First-principles data

With PBE, we obtain for ScZnTlC2 (space group P-4m2) (at 10 GPa) a volume of 15.2 Å³ per atom.
With LDA, we obtain for MoAg (space group P4/nmm) a volume of 15.8 Å³ per atom.
Calculations on hcp Ru (space group P63/mmc) with EAM (force field) yield a volume of 13.6 Å³ per atom. Experiment gives it a volume of 13.55 Å³/atom (diffraction).
With PBEsol, we obtain for PbMnPAs (space group P3m1) a volume of 20.2 Å³ per atom.
Calculations on Cd3HgSe2Te2 (space group Pmm2) ((001) in-plane biaxial strain of -3%) with PBE yield a volume of 32.5 Å³ per atom.
With r2SCAN, we obtain for NiAs-type MnSe (space group P63/mmc) a volume of 19.7 Å³ per atom. Experimentally, MnSe (P63mc) has a volume of 24.70 Å³/atom (diffraction).
With PET-OMAD-S+D3(BJ) (machine-learned potential), we obtain for MgZnSi2N4 (space group P21) a volume of 10.3 Å³ per atom.
Calculations on MgZn2O3 (space group P-3m1) (at 6 GPa) with PBE+D4 yield a volume of 9.4 Å³ per atom.
With LDA, we obtain for indium bismuthide (space group R-3m) a volume of 28.2 Å³ per atom. In experiments on InBi (P4/nmm), the volume is 29.88 Å³/atom (diffraction).
With PET-OMat-S (machine-learned potential), we obtain for TiNiSi4 (space group R-3m) a volume of 14.8 Å³ per atom.
Calculations on Ta8C5 (space group R-3m) with r2SCAN yield a volume of 13.1 Å³ per atom.
Calculations on PbPdF4 (space group I4/mcm) with revPBE yield a volume of 17.0 Å³ per atom.
With WC, we obtain for WMoC (space group P3m1) (-1.5% [1-100] uniaxial strain) a volume of 12.3 Å³ per atom.
Calculations on Ga2PSb (space group P-4m2) (+1% biaxial strain in the (001) plane) with PBE+D3(BJ) yield a volume of 24.7 Å³ per atom.
Calculations on TbNi2B2C (space group I4/mmm) with PBEsol yield a volume of 10.5 Å³ per atom. In experiments on it, the volume is 10.96 Å³/atom (diffraction).
Calculations on Co6TiSiGe5 (space group P6mm) (at 15 GPa) with LDA yield a volume of 11.2 Å³ per atom.
With optB88-vdW, we obtain for Ga2AlPAs2 (space group I-4m2) (+3% biaxial strain in the (001) plane) a volume of 23.6 Å³ per atom.
With MEAM (force field), we obtain for PdCo5 (space group P-6m2) ((11-20) in-plane biaxial strain of +2.4%) a volume of 12.1 Å³ per atom.
With Stillinger-Weber (force field), we obtain for ordered Hg0.5Zn0.5Te (space group R3m) a volume of 30.9 Å³ per atom.
With rev-vdW-DF2, we obtain for MoSeTe (space group C2/m) a volume of 23.0 Å³ per atom.
With PBE+U, we obtain for AgCoCrO4 (space group Imma) a volume of 11.8 Å³ per atom.
Calculations on Sr2TaSnO6 (space group P4/mmm) with PBE yield a volume of 14.3 Å³ per atom.
With MACE-MPA-0 (machine-learned potential), we obtain for BaCaCr2O6 (space group P4/mmm) ((001) in-plane biaxial strain of -1%) (remark: not the ground state) a volume of 11.9 Å³ per atom.
Calculations on Ti2CSn MAX phase with r2SCAN yield a volume of 14.9 Å³ per atom.
With PET-OMat-S+D3(BJ) (machine-learned potential), we obtain for MgSiN2 (space group R3m) (+3% biaxial strain in the (0001) plane) a volume of 11.3 Å³ per atom.
With r2SCAN+rVV10, we obtain for ScAgBr4 (space group P2/m) a volume of 28.4 Å³ per atom.
Calculations on LiBiSeTe (space group Pmn21) with PBEsol yield a volume of 26.8 Å³ per atom.
Calculations on MnNb2O7 (space group Cm) with PBE+U yield a volume of 13.6 Å³ per atom.
Calculations on PbBi (space group P-6m2) with rSCAN yield a volume of 31.4 Å³ per atom.
With non-SCC DFTB (tight binding), we obtain for silica (space group C2/c) (-2.25% [100] uniaxial strain) a volume of 14.0 Å³ per atom. In experiments on unstrained SiO2 (P3121), the volume is 12.58 Å³/atom (diffraction).
With PBE, we obtain for CaSrTi2O6 (space group P4mm) ((001) in-plane biaxial strain of +3%) a volume of 12.5 Å³ per atom.
With PET-OMAD-S (machine-learned potential), we obtain for AgInCuSn (space group Pm) (-2% [001] uniaxial strain) a volume of 19.4 Å³ per atom.